- ordered Cs0.2K0.8Cl (Immm, orthorhombic), in the CsRb4Cl5 lattice: DFT (PBEsol) (remark: without LO-TO splitting) highest zone-center phonon frequency 156 cm⁻¹
- NbRuCu4 (F-43m, cubic): MACE-MPA-0 (machine-learned potential) (remark: without LO-TO splitting) highest zone-center phonon frequency 312 cm⁻¹
- Cu3Co (Pmmm, orthorhombic): SevenNet-0 (machine-learned potential) (remark: without LO-TO splitting) highest zone-center phonon frequency 234 cm⁻¹
- Ni2GeO4 (Fd-3m, cubic), at 16 GPa: hybrid DFT (HSE06) (remark: without LO-TO splitting) highest zone-center phonon frequency 840 cm⁻¹
- CaGeCl4 (C2/m, monoclinic): vdW-DF2 (remark: without LO-TO splitting) highest zone-center phonon frequency 246 cm⁻¹
- WMoRu (P4/nmm, tetragonal): SevenNet-l3i5 (machine-learned potential) (remark: without LO-TO splitting) highest zone-center phonon frequency 199 cm⁻¹
- HP1-SiS2 (P21/c), +2.4% uniaxial strain along [010], other dimensions held: rVV10 (remark: without LO-TO splitting) highest zone-center phonon frequency 567 cm⁻¹ [expt.: unstrained SiS2 (bulk chain structure of edge-sharing tetrahedra, Ibam): highest zone-centre phonon = 630 cm⁻¹ (Raman)]
- In5Al2P4As3 (R3m, rhombohedral), +2.4% biaxial strain in (0001), no Poisson relaxation: DFT (PBEsol) (remark: without LO-TO splitting) highest zone-center phonon frequency 413 cm⁻¹
- Nb2GaC MAX phase (P63/mmc), +0.75% biaxial strain in the (0001) plane: DFT (r2SCAN) (remark: without LO-TO splitting) highest zone-center phonon frequency 624 cm⁻¹
- ordered Mo0.75W0.25O3 (P1, triclinic), under biaxial strain of -1.5% in the (001) plane: DFT (PBEsol) (remark: without LO-TO splitting) highest zone-center phonon frequency 1025 cm⁻¹
- ordered ZnYCuAs1.5P0.5 (Cm, monoclinic): DFT (r2SCAN) (remark: without LO-TO splitting) highest zone-center phonon frequency 287 cm⁻¹
- SnSeS4 (P2/m, monoclinic), at 2 GPa: r2SCAN+rVV10 (remark: without LO-TO splitting) highest zone-center phonon frequency 356 cm⁻¹
- YSc2GaN4 (Cmmm), -1.6% biaxial strain in the (001) plane: DFT (PBEsol) (remark: without LO-TO splitting) highest zone-center phonon frequency 626 cm⁻¹
- A15 V3Si (Pm-3n), +0.8% uniaxial strain along [111]: hybrid DFT (HSE06) (remark: without LO-TO splitting) highest zone-center phonon frequency 351 cm⁻¹
- CuGaSnSe4 (I-4, tetragonal), in the CuAlSnSe4 lattice: DFT (r2SCAN) (remark: without LO-TO splitting) highest zone-center phonon frequency 241 cm⁻¹
- Hf2TiRu3Fe3Ge3 (Imm2, orthorhombic): DFT (PBEsol) (remark: without LO-TO splitting) highest zone-center phonon frequency 285 cm⁻¹